In₄S₂Te₃Se (space group P1), +1% biaxial strain in the (010) plane
functional: PBEsol
remark: without LO-TO splitting
ω_max(Γ): 324 cm⁻¹

Ag2Al (space group Cmmm)
functional: WC
remark: without LO-TO splitting
ω_max(Γ): 251 cm⁻¹

CdHgZn₂Te₄ (space group P3m1)
functional: r2SCAN
remark: without LO-TO splitting
ω_max(Γ): 183 cm⁻¹

Co₄Ni (space group Immm), +2.4% biaxial strain in the (100) plane
functional: PBEsol
remark: without LO-TO splitting
ω_max(Γ): 239 cm⁻¹

CoNi2 (space group I4/mmm)
functional: PBEsol
remark: without LO-TO splitting
ω_max(Γ): 290 cm⁻¹

lithium hexachlorohafnate (space group P3̄1m)
functional: rVV10
remark: without LO-TO splitting
ω_max(Γ): 317 cm⁻¹

MnPdNi₄ (space group F4̄3m)
functional: HSE06
remark: doubtful: the run may have ended in a false, metastable or unconverged electronic or spin state; without LO-TO splitting
ω_max(Γ): 375 cm⁻¹

MgZn3TeSe3 (space group Pm), on the lattice of CdZn3TeSe3
functional: PBEsol
remark: without LO-TO splitting
ω_max(Γ): 294 cm⁻¹

CaMn₂As₂ (space group P3̄m1), +3% biaxial strain in the (0001) plane, other dimensions held
functional: PBEsol
remark: not the ground state; without LO-TO splitting
ω_max(Γ): 277 cm⁻¹

Sc₂ZnAl₃ (space group R3̄m), +1.5% biaxial strain in the (0001) plane
functional: HSE06
remark: without LO-TO splitting
ω_max(Γ): 413 cm⁻¹

Ag₂CdSiSe₄ (space group I4̄2m)
functional: r2SCAN
remark: without LO-TO splitting
ω_max(Γ): 407 cm⁻¹

VGaRu₂ (space group P4/mmm)
functional: MACE-MPA-0 (machine-learned potential)
remark: without LO-TO splitting
ω_max(Γ): 239 cm⁻¹

CuAgGeS2Te (space group Cm), +3% biaxial strain in the (010) plane
functional: PET-MAD-S 1.6 (machine-learned potential)
remark: without LO-TO splitting
ω_max(Γ): 340 cm⁻¹

CoPt₂Ni (space group P2/m), +2.4% biaxial strain in the (001) plane, other dimensions held
functional: EAM (force field)
remark: without LO-TO splitting
ω_max(Γ): 229 cm⁻¹

Zn3Y (space group Pm-3m)
functional: rev-vdW-DF2
remark: without LO-TO splitting
ω_max(Γ): 185 cm⁻¹

TaMnIrNi (space group Pmmm), on the lattice of VMnIrNi
functional: MACE-MPA-0 (machine-learned potential)
remark: without LO-TO splitting
ω_max(Γ): 268 cm⁻¹

Ti₄N₃ (space group R3̄m)
functional: PET-MAD-S 1.6 (machine-learned potential)
remark: without LO-TO splitting
ω_max(Γ): 570 cm⁻¹

TiIrHgAl (space group F4̄3m)
functional: PBEsol
remark: without LO-TO splitting
ω_max(Γ): 250 cm⁻¹

SrPbO3 (space group R-3), on the lattice of BaPbO3
functional: r2SCAN
remark: without LO-TO splitting
ω_max(Γ): 488 cm⁻¹

HfRhNiCu (space group Pmmm)
functional: HSEsol
remark: without LO-TO splitting
ω_max(Γ): 248 cm⁻¹

YNiC₂ (space group Amm2)
functional: PBEsol
remark: without LO-TO splitting
ω_max(Γ): 1358 cm⁻¹

Ti2V3Pd (space group R-3m), on the lattice of Ti2V3Ni
functional: r2SCAN
remark: without LO-TO splitting
ω_max(Γ): 419 cm⁻¹

sodium hexachloroplumbate(IV) (space group P3̄m1)
functional: PET-OMat-S (machine-learned potential)
remark: without LO-TO splitting
ω_max(Γ): 255 cm⁻¹

LaYCuGe (space group Amm2)
functional: PET-MAD-S 1.6 (machine-learned potential)
remark: without LO-TO splitting
ω_max(Γ): 177 cm⁻¹

NbS₂F₂ (space group P1̄), at 1 GPa
functional: SevenNet-l3i5+D3(BJ) (machine-learned potential)
remark: without LO-TO splitting
ω_max(Γ): 515 cm⁻¹

Ba₃AsBr₃ (space group Pm3̄m)
functional: r²SCAN+D3(BJ)
remark: without LO-TO splitting
ω_max(Γ): 119 cm⁻¹

L10 ZnPt (space group P4/mmm)
functional: LDA
remark: without LO-TO splitting
ω_max(Γ): 224 cm⁻¹

tellurium (space group P3₁21)
functional: HSE06
remark: without LO-TO splitting
ω_max(Γ): 158 cm⁻¹
experimental value: highest zone-centre phonon 142 cm⁻¹ (Raman)

MgCuAl (space group Imma), at 15 GPa
functional: r2SCAN
remark: without LO-TO splitting
ω_max(Γ): 540 cm⁻¹

HfNbCr₄ (space group F4̄3m), -1.5% biaxial strain in the (110) plane
functional: PBEsol
remark: without LO-TO splitting
ω_max(Γ): 409 cm⁻¹

CuIn2 (space group Fm-3m)
functional: PET-OMAD-S (machine-learned potential)
remark: without LO-TO splitting
ω_max(Γ): 154 cm⁻¹

SeTe₂ (space group P1)
functional: LDA
remark: without LO-TO splitting
ω_max(Γ): 160 cm⁻¹